Compound  Symmetry  System  observed  Functional  Remark  Result
CdCrSi4O10  P4/ncc  -  -  HISS  -  magnetic moment per atom 0.2 μB per atom
orthorhombic vanadium nickel arsenide VNiAs  Pnma  +2% [100] uniaxial strain  -  HSE06  -  calculated energy gap 0.0 eV
tetragonal Ni-Pt-Cu compound Ni4Pt4Cu  I4/mmm  +3% (110) biaxial strain, out-of-plane dimension fixed  -  EAM (force field)  -  elastic strain energy 27.50 meV atom⁻¹; mean in-plane stress (negative in compression) 11.19 GPa
triclinic C14H12N2O4  P-1  under 3 GPa  C14H12N2O4 (P-1): a = 3.875, b = 8.906, c = 10.016 Å (on the paper's own axes)  r2SCAN+D3(BJ)  -  cell parameter a 3.565 Å; lattice parameter b 8.384 Å; unit cell dimension c 9.257 Å; density 1.814 g/cm³; mean nearest-neighbour distance 1.134 Å; minimum first-shell coordination distance d_min of H 1.077 Å
monoclinic Rb2Si3Te5  C2/m  -  -  PBEsol  -  E_f -0.3 eV/atom
cubic titanium silicide Ti3Si  Fm-3m  -  -  PBEsol  -  calculated energy gap 0.0 eV
triclinic C6H12N2S4  P-1  -  -  rVV10  doubtful  directional harmonic mean hole mass ⟨1/m_h*⟩⁻¹ 1.895 m0
orthorhombic Fe-Pt-Ni compound Fe2Pt2Ni3  Cmmm  -0.5% [100] uniaxial strain  -  r2SCAN  -  electronic DOS in a window of about ±0.2 eV centered on the Fermi energy 0.730 states/eV per atom; spin polarisation of the electronic states near the Fermi level -61.86 %; maximum site-projected spin moment 2.914 μ_B